Task: estimate the hybrid DFT (HSE06) result for RbCa2Th2Ti4VO16 (space group No. 2).
Answer: computed energy gap 1.80 eV

Q: What does DFT (r2SCAN) give for TbCu2Si2 (space group No. 139) (remark: 4f levels left out)?
A: The computed energy gap is 0.00 eV.

Q: What does DFT (r2SCAN) give for YMnFeO4 (space group No. 62)?
A: The computed energy gap is 0.82 eV.

Q: What does hybrid DFT (HSE06) give for Li2O (space group P4/nmm)?
A: The computed energy gap is 6.95 eV.
When Li2O (Fm-3m) is measured, the band gap is 8.0 eV.

Q: What does hybrid DFT (HSE06) give for GdSI (space group No. 59)?
A: The computed energy gap is 3.54 eV.

Q: What does hybrid DFT (HSE06) give for NaVO3 (space group P4mm)?
A: The computed energy gap is 1.17 eV.
In the lab, NaVO3 (C2/c) shows a band gap of 3.1 eV (powder, 295 K, diffuse reflectance).

Task: estimate the r2SCANh result for Ag2HgGeS4 (space group No. 7).
Answer: computed energy gap 1.52 eV

Q: What does hybrid DFT (HSE06) give for cadmium telluride (space group No. 181)?
A: The computed energy gap is 0.92 eV.
Experiment gives CdTe (F-43m) a band gap of 1.49 eV (300 K).